Simulation summary

At the MACE-MPA-0 (machine-learned potential) level, monoclinic Nb3 P4 Ta1 (C2, monoclinic) shows a shear modulus (Hill average) of 115.9 GPa and a Young's modulus (Hill average) of 293.2 GPa.
According to MACE-MPA-0 (machine-learned potential), monoclinic Ge3 Si5 Ti8 (C2/m, monoclinic) ((100) biaxial strain, ε = -1%) has a volume of 15.1 Å³/atom.
At the revPBE level, orthorhombic Al2 B1 In1 Sb4 (Pmm2, orthorhombic) shows a volume of 29.0 Å³/atom.
As measured, Mg1 O1 (Fm-3m) at ambient pressure has a volume of 9.44 Å³/atom (diffraction). According to rigid-ion Morse (force field), cubic Mg1 O1 (Fm$\bar{3}$m, cubic) (under an applied pressure of 9 GPa) has a volume of 9.1 Å³/atom.